First-principles data

Ba4SrTe5 (R-3m, No. 166) (+1.2% strain applied along the [0001] axis) was studied in SevenNet-0 (machine-learned potential), where its strain energy equals 0.411 meV/atom and its uniaxial normal stress (compression negative) equals 0.262 GPa.
Within DFT-LDA, Pt4S7Te (R3m, No. 160) is found to have a volume per atom of 20.6 Å³/atom.
chalcopyrite LiGaSe2 was studied in HISS+SOC, where its elastic Debye temperature θD equals 260.1 K.
KNaTa2O6 (Fm-3m, No. 225) was studied in AM05, where its calculated lowest direct bandgap equals 2.234 eV.
Within r²SCAN, InZr3 (I4/mmm, No. 139) is found to have a resistivity ρ at 300 K of 42.9 uOhm cm.
Within r²SCAN+D3(BJ), MgZn3S2Se2 (R3m, No. 160) (-0.5% strain applied along the [0001] axis) is found to have a strain energy of 0.180 meV/atom and a uniaxial normal stress (compression negative) of -0.536 GPa.
Ti2MoSi2 (C2/m) was studied in r²SCAN+SOC, where its volume per atom equals 14.7 Å³/atom.
Within RPA@r²SCAN, NbWSi2C4 (P3m1, No. 156) is found to have an E_form of 0.13 eV per atom.
MoFe2GaN (P4/mmm, No. 123) was studied in mBEEF, where its volume per atom equals 11.7 Å³/atom.
SrCo3Ga2 (P6/mmm, No. 191) (keeping the SrIr3Ga2 lattice) was studied in SCAN+rVV10, where its net magnetization equals 0.68 Bohr magnetons per atom.
Within GGA-PBEsol, Zn2Al7 (P-31m, No. 162) (remark: without LO-TO splitting) is found to have a highest phonon wavenumber at q = 0 (without LO–TO splitting) of 297 cm^-1.
ZnB2SiO6 (R-3, No. 148) was studied in HSE, where its lowest zone-centre optic mode frequency (negative when imaginary) equals 175.5 cm^-1.
Rb2NaLuF6 (I4/m, No. 87) was studied in GGA-PBEsol (remark: doubtful: two programs disagree under PBEsol), where its reciprocal of the direction-averaged inverse hole effective mass equals 7.435 m_e.
Within HSE, TaC (Cmcm, No. 63) is found to have a volume per atom of 12.1 Å³/atom. Measurements on TaC (Fm-3m) find a volume of 11.04 Å³/atom (diffraction).
Within vdW-DF3-opt2, TiIrRhPb (I-4m2) is found to have a density of states within about 0.2 eV of the Fermi energy of 0.509 states/eV per atom and a mean carrier speed at the Fermi energy of 2.470 10⁵ m/s.
Within DFT-LDA, YTi2AlC (P4/mmm) is found to have a calculated electronic band gap of 0.00 eV.